First-principles data

B2 YAu by HSE06 hybrid DFT -> volume 23.2 Å³ per atom [measured: volume = 22.54 Å³/atom (diffraction)]
L12 Cu3Au (space group Pm-3m) by OFR2 -> lattice constant a 3.715 Å [measured: a = 3.753 Å (auricupride, synthetic)]
V2GeC (space group P63/mmc) by HSEsol -> isotropic shear modulus 126 GPa, isotropic Young's modulus 320 GPa, isotropic Poisson's ratio 0.268, elastic constant C11 342 GPa, elastic constant C12 153 GPa, elastic constant C13 179 GPa
rocksalt YbAs by SCAN -> spin moment of Yb 0.00 μB [measured: ordered moment = 0.82 μB (for Yb)]
orthorhombic BaI2 (space group Pnma) by HSE06 hybrid DFT -> energy of formation -2.02 eV per atom [measured: formation enthalpy = -602 kJ/mol (298 K)]
rocksalt EuTe (space group Fm-3m) by HSE06 hybrid DFT -> calculated band gap 1.54 eV [measured: optical gap = 2.06 eV (1.7 K, 4f-5d edge, optical spectroscopy)]
pyrite-type RhSe2 by SCAN -> net moment 0.00 μB per atom
D023 HfAl3 (space group I4/mmm) by r2SCAN0 -> lattice constant a 3.969 Å, lattice constant c 17.046 Å [measured: a = 3.89 Å (TiAl3 type (DO22), high-temperature form)]
tetragonal SrMoO4 by DFT (PBE) -> longitudinal speed of sound 4.80 km/s, transverse speed of sound 2.60 km/s, Debye temperature 348 K [measured: longitudinal speed of sound = 5.106 km/s (298 K, Hill average from single-crystal elastic constants, ultrasonic pulse), transverse speed of sound = 2.83 km/s (298 K, Hill average from single-crystal elastic constants, ultrasonic pulse), Debye temperature = 373 K (calorimetric, relaxation calorimetry)]
LiEuPSe4 (space group Ama2) by BEEF-vdW (remark: in its own antiferromagnetic order) -> net moment 0.00 μB per atom
tetragonal Pt2Si by HSE06+D3 -> energy of formation -0.85 eV per atom [measured: formation enthalpy = -190 kJ/mol (298.15 K, calorimetry)]
HfAu2 (space group I4/mmm) by DFT (PBE) -> energy of formation -0.57 eV per atom
CsB3O5 (space group P212121) by optB88-vdW -> energy of formation -2.61 eV per atom
zincblende BeTe by MS2 -> volume 22.2 Å³ per atom
Na2CdGe2Se6 (space group Cc), on the r2SCAN+rVV10 structure by G0W0 from PBE -> calculated band gap 2.70 eV
Ti3O5(OH)2 (space group C2/m) by RPBE -> energy of formation -2.34 eV per atom
Hf2InC MAX phase by r2SCAN0 -> energy of formation -0.89 eV per atom
B1 RbBr by DFT-LDA -> energy of formation -1.76 eV per atom [measured: formation enthalpy = -395 kJ/mol (298 K)]
gahnite (ZnAl2O4) by SCAN -> elastic constant C33 312 GPa, elastic constant C44 150 GPa, elastic constant C66 150 GPa [measured: C44 = 139 GPa (spinel, single crystal, 298 K, Brillouin scattering)]
cubic RbCaF3 by B3LYP -> calculated least direct gap 8.85 eV [measured: band gap = 10.9 eV]
ZnO by vdW-DF3-opt2 (remark: without LO-TO splitting) -> top optical phonon 525 cm⁻¹ [measured: highest zone-centre phonon = 551.7 cm⁻¹ (single crystal, 10 K, inelastic neutron scattering)]
naquite (FeSi) by rev-vdW-DF2 (remark: without LO-TO splitting) -> top optical phonon 468 cm⁻¹ [measured: highest zone-centre phonon = 436 cm⁻¹ (cubic B20, Raman scattering)]
rock-salt BaTe (space group Fm-3m), on the r2SCAN+rVV10 structure by HISS -> calculated least direct gap 2.95 eV
ZrSeS (space group P3m1) by BLYP (remark: it relaxed far from the starting structure) -> calculated band gap 0.94 eV [measured: ZrSeS (alloy, P-3m1): band gap = 1.32 eV (optical absorption)]
Eu2W3O12 (space group C2/c) by HSE06+D3 (remark: D3 may have made this false) -> calculated band gap 3.47 eV
half-Heusler TiNiSn by HSE06+D3 -> isotropic shear modulus 85.8 GPa, isotropic Young's modulus 218 GPa, isotropic Poisson's ratio 0.269, elastic constant C11 278 GPa, elastic constant C12 96.7 GPa, elastic constant C13 96.7 GPa [measured: shear modulus = 67.5 GPa (half-Heusler, isotropic polycrystal, printed as c44, RUS), Young's modulus = 171.6 GPa (half-Heusler, polycrystal, RUS), Poisson's ratio = 0.271 (half-Heusler, polycrystal, RUS)]
LiIO3 (space group P63) by B3LYP -> calculated band gap 5.71 eV [measured: band gap = 4.37 eV (room-temperature experimental gap)]
LiAlSi2O6 (space group C2/c) by PBE0 -> volume 9.8 Å³ per atom [measured: volume = 9.71 Å³/atom (293 K, diffraction)]
orthorhombic PdSe2 (space group Pbca) by HSE06 hybrid DFT -> calculated least direct gap 1.99 eV
BaB6 (space group Pm-3m) by rev-vdW-DF2 -> lattice constant a 4.255 Å [measured: a = 4.252 Å (cubic)]
hcp Mg (space group P63/mmc) by MS2 -> volume 22.5 Å³ per atom [measured: volume = 23.24 Å³/atom (diffraction)]
rock-salt CaTe (space group Fm-3m) by r2SCAN0 -> bulk modulus 40 GPa [measured: bulk modulus = 41.8 GPa (high-pressure X-ray diffraction)]